First-principles data

Task: estimate the r2SCAN result for trigonal HfLaO₆Sb in #149.
Answer: formation energy -2.95 eV/atom

Q: What does r2SCAN give for LaNbSi3 in P63/mmc?
A: The formation energy is -0.68 eV/atom.

Task: estimate the r2SCAN result for tetragonal Cu₂Pt₅Sn in #123.
Answer: formation energy -0.24 eV/atom

Task: estimate the r2SCAN result for wolframite-type scandium niobate in #13.
Answer: formation energy -3.36 eV/atom

Q: What does r2SCAN give for TaNb2B2 in P4/mbm?
A: The formation energy is -0.73 eV/atom.

Q: What does r²SCANh give for triclinic Bi₂La₄O₉ in #1?
A: The formation energy is -2.83 eV/atom.

Task: estimate the r²SCAN+rVV10 result for tetragonal O₅S₂Tb₂Ti₂ in #139.
Answer: formation energy -3.26 eV/atom

Task: estimate the r2SCAN result for Cr3MnAl2 in P4mm.
Answer: formation energy -0.15 eV/atom

Task: estimate the r2SCAN result for LiYMo2O8 in I-4.
Answer: formation energy -2.61 eV/atom

Q: What does HSE06 give for B4C in Cm?
A: The formation energy is -0.12 eV/atom.
Experimentally, B4C (R-3m) has a formation enthalpy of -71.1 kJ/mol (298.15 K).

Q: What does r2SCAN give for tetragonal CoInSc₂ in #123?
A: The formation energy is -0.47 eV/atom.

Q: What does r²SCAN+rVV10 give for CePtZn in Pnma?
A: The formation energy is -0.90 eV/atom.

Task: estimate the r²SCAN+rVV10 result for cubic bismuth monotelluride in #225.
Answer: formation energy -0.07 eV/atom
When BiTe (P-3m1) is measured, the formation enthalpy is -34 kJ/mol (298 K, EMF of concentration cells).

Task: estimate the r²SCAN+rVV10 result for monoclinic Ag₂CdGeSeTe₃ in #8.
Answer: formation energy -0.20 eV/atom

Q: What does r²SCAN+rVV10 give for SrCdBiH in P4/nmm?
A: The formation energy is -0.58 eV/atom.

Q: What does r2SCAN give for rhombohedral Mo₃Nb₃SiSn in #146?
A: The formation energy is -0.27 eV/atom.